DFT results

formula  space group  system  theory  remark  volume per atom [Å3/atom]  observed
trigonal HfSSe  P3m1  -  PBE+D3(BJ)  -  23  -
pyrochlore Sb₂Pb₂O₇  -  uniaxial strain ∥ [110]: +2%  DFT-PBE  -  15  unstrained Sb2Pb2O7 (Fd-3m): volume 12.78 Å³/atom (diffraction)
hexagonal close-packed elemental magnesium  -  -  PBE+D3  -  23  volume 23.79 Å³/atom (diffraction)
tetragonal hafnium zirconium titanium oxide HfZr₂TiO₈  I4̄  -  DFT-PBE  -  11  -
orthorhombic titanium tin oxide Ti₂SnO₆  C222  -  RPBE  -  22  -
Pt3SSe5  P3m1  -1% uniaxial strain along [11-20]  PBE+D3(BJ)  -  19  -
orthorhombic barium zirconium titanium oxide Ba₂ZrTiO₆  Amm2  -  rigid-ion Morse (force field)  doubtful  14  -
EuPbSeTe  R3m  +1.5% biaxial strain in the (0001) plane  DFT-PBEsol  -  31  -
Ba2YTaF12  C222  +1% uniaxial strain along [010]  PET-OMat-S (machine-learned potential)  -  16  -
monoclinic ordered W₀.₃₇₅Mo₀.₆₂₅N  Cm  biaxially strained by +2% in the (001) plane  DFT-PBEsol  -  10  -
monoclinic manganese iron cobalt boride Mn₂Fe₅CoB₄  Pm  -  PET-OMat-S (machine-learned potential)  -  9  -
cubic bismuth antimonide  F4̄3m  -  DFT-PBEsol  -  44  -
orthorhombic magnesium zinc selenide MgZn₂Se₃  Imm2  -  PET-OMat-S (machine-learned potential)  -  25  -
monoclinic Pb₄SSe₂Te  Cm  biaxially strained by -0.75% in the (100) plane  DFT-PBEsol  -  29  -
triclinic La₃Y₃TaNbSe₁₄  P1  -  MACE-MPA-0 (machine-learned potential)  -  27  -
WZ indium monophosphide  -  -  GFN1-xTB (tight binding)  -  27  InP (F-43m): volume 25.41 Å³/atom (diffraction)
GeSi7  Amm2  +0.5% biaxial strain in the (100) plane  PET-MAD-S 1.6 (machine-learned potential)  -  21  -
tetragonal scandium yttrium nitride ScYN₂  P4/mmm  -  DFT-PBEsol  -  13  -
orthorhombic molybdenum iron boride MoFe₂B₄  Immm  biaxially strained by +0.75% in the (100) plane  DFT-PBE  -  8  unstrained MoFe2B4 (Immm): volume 8.47 Å³/atom (diffraction)
trigonal Zr-Al-In-Sn compound Zr₁₀AlIn₆Sn  P3̄1m  -  SevenNet-l3i5 (machine-learned potential)  -  22  -
Hf2ZrCN  R3m  -1.5% biaxial strain in the (0001) plane  PET-MAD-S 1.6 (machine-learned potential)  -  14  -
ZrPtGe  F-43m  at 6 GPa  DFT-PBEsol  -  19  ZrPtGe (Pnma) at ambient pressure: volume 16.91 Å³/atom (295 K, diffraction)
beta-Sn3N4  P63/m  started as P63/m  r2SCAN+D3(BJ)+SOC  -  16  -
monoclinic ordered GaP₀.₅As₀.₅  Pm  biaxially strained by +2.4% in the (010) plane  DFT (LDA)  -  22  -
Sc2MnSe4  Fd-3m  -  DFT-PBEsol  -  24  -
orthorhombic Ga₄NP₂As  Amm2  external pressure of 8 GPa  DFT-PBE  -  18  -
2H-stannic sulfide  P3̄m1  -  optB88-vdW  -  23  -
tetragonal Pt-Ni compound Pt₂Ni₃  I4/mmm  -  SevenNet-0 (machine-learned potential)  -  13  -
CsH2SbO4  P21  -  MACE-MPA-0 (machine-learned potential)  -  19  -
WMoO6  P4mm  -  PET-OMAD-S (machine-learned potential)  -  14  -
MoAl2  P4/mmm  +0.75% biaxial strain in the (001) plane  DFT-PBE  -  19  -
orthorhombic yttrium scandium antimonide YScSb₄  Amm2  external pressure of 0.5 GPa  PET-OMat-S (machine-learned potential)  -  26  -